First-principles data

LaYAuZn (space group P4mm) | vdW-DF-C09 | calculated band gap 0.00 eV
YPd₃Au₄(100) slab (space group Immm), 9.9 Å slab | DFT (r2SCAN) | calculated band gap 0.00 eV
BeSnSb2 (space group I-42d), (110) surface, 14.9 Å film | GW (G0W0@r2SCAN) | calculated band gap 0.56 eV
Ti₃MoRh (space group Cmcm) | hybrid DFT (HSE06) | calculated band gap 0.00 eV
BaPtAuBi2, (100) film, about 10 Å thick (on the ordered crystal's own axes) | DFT (PBEsol) | calculated band gap 0.00 eV
Sr₃Si₂As₄(001) slab (space group C2/c), 6.2 Å slab | hybrid DFT (HSE06) | calculated band gap 1.77 eV
CaY₄Rh₅(110) slab (space group P4/mmm), 9.6 Å slab | HSE12s | calculated band gap 0.00 eV
scheelite-type BaMoO₄ | GW (G0W0@r2SCAN) | calculated band gap 6.65 eV [measured: optical gap 4.43 eV (at an unstated temperature, by optical absorption, on a single crystal)]
RuNi₄Al₅(110) slab (space group C2/m), 7.7 Å slab | HSE12s | calculated band gap 0.00 eV
Au3InSb2 (space group I4/mmm), (110) surface, 8.4 Å film | vdW-DF | calculated band gap 0.00 eV
CaCuIn (space group P-62m) | DFT (r2SCAN) | calculated band gap 0.00 eV
ScGa2N3 (space group Cmc21) | hybrid DFT (HSE06) | calculated band gap 3.64 eV
TiNbCN(110) slab (space group I4₁md), 7.7 Å slab | DFT (r2SCAN) | calculated band gap 0.00 eV
Au₃Ag₄(010) slab (space group Immm), 4.1 Å slab | hybrid DFT (HSE06) | calculated band gap 0.00 eV
ScNi₄As₂ (space group P4₂/mnm) | hybrid DFT (HSE06) | calculated band gap 0.00 eV
PtNiZn₃(110) slab (space group C2/c), 8.2 Å slab | HSE12 | calculated band gap 0.00 eV